Computed values

compound; space group; system; theory; result; experiment
AlB2-type HfB2; -; -; LDA; volume 10 Å³/atom; volume 9.90 Å³/atom (diffraction)
rhombohedral Fe3Co3Si2; R3m; ε_biax = -4.5% in the (0001) plane; WC; largest spin moment on one atom 2.582 μB; -